Within GFN1-xTB (tight binding), tungsten trisulfide (WS₃) [No. 221] (+2.4% equibiaxial strain in (111)) is found to have an energy relative to the unstrained cell of 10.91 meV/atom and a mean in-plane stress, positive in tension of 2.749 GPa.

Within DFT (PBEsol), AgMo₃ [No. 123] is found to have a lowest optical phonon at the zone centre (negative if imaginary) of 146.2 cm⁻¹.

LiMn₆In₃Sb₃ [No. 187] was studied in SevenNet-0 (machine-learned potential), where its lowest optical phonon at the zone centre (negative if imaginary) equals 14.83 cm⁻¹.

Within PW91, double perovskite Ca₂TiSiO₆ is found to have a formation energy of -3.09 eV/atom.

Within DFT (PBEsol), α-LFP (-0.5% equibiaxial strain in (001)) is found to have a lattice constant a of 10.18 Å, a lattice constant b of 5.935 Å, a lattice constant c of 4.695 Å, a density of 3.694 g/cm³, a mean distance to the nearest neighbour of 1.693 Å and a shortest distance from Li to its first shell of neighbours of 2.071 Å. Experimentally, LiFePO4 (olivine, Pnma) has a = 4.695, b = 10.319, c = 6.003 Å (powder, 300 K, Pbnm setting, X-ray diffraction, on the paper's own axes). Experimentally, unstrained LiFePO4 (triphyline, Pnma) has a density of 3.58 g/cm³ (Fe end member, specific gravity).

Co6Pd [C2/m] (-1.2% biaxial strain in the (001) plane) was studied in MEAM (force field), where its volume equals 11.6 Å³/atom.

Within vdW-DF-cx, h-BN [P63/mmc] (+2% uniaxial strain along [1-100]) is found to have an energy relative to the unstrained cell of 8.963 meV/atom and a uniaxial stress, positive in tension of 16.30 GPa.

Within PW91, CuNiRh₄S₈ [No. 216] is found to have a density of states within about 0.4 eV of the Fermi level of 0.610 states/eV per atom.

Within DFT (PBE), MgZn4O5 [R3m] is found to have a lattice constant a of 3.271 Å, a lattice constant c of 39.95 Å, a density of 4.923 g/cm³ and a mean distance to the nearest neighbour of 1.998 Å.

CuIn₂GeO₆ [No. 187] was studied in rSCAN, where its magnetic moment equals 0.12 μB/atom.

A 2D sheet of SnBrI was studied in DFT (PBE) (remark: doubtful), where its electron affinity equals 4.23 eV.

Within HSE03, bismuth niobate (BiNbO₄) [No. 65] is found to have a calculated smallest direct gap of 2.190 eV. Experiment gives BiNbO4 (P-1) a band gap of 3.36 eV (powder, diffuse reflectance).

Within DFT (r2SCAN), SrTi₂ZrO₆ [No. 123] (remark: doubtful: it includes the strain energy of another functional's geometry) is found to have a formation energy of -3.09 eV/atom.

Within hybrid DFT (HSE06), wurtzite aluminum nitride (+1.2% shear, axes [0001] and [11̄00]) is found to have a calculated smallest direct gap of 5.388 eV. When unstrained AlN (2H, P63mc) is measured, the band gap is 6.2 eV (300 K).

Within MACE-MPA-0 (machine-learned potential), TaNbP₂ [No. 44] (remark: without LO-TO splitting) is found to have a highest zone-center phonon of 309 cm-1.

Within DFT (r2SCAN), Ru₃Ir [No. 25] (remark: doubtful: it includes the strain energy of another functional's geometry) is found to have a formation energy of -0.04 eV/atom.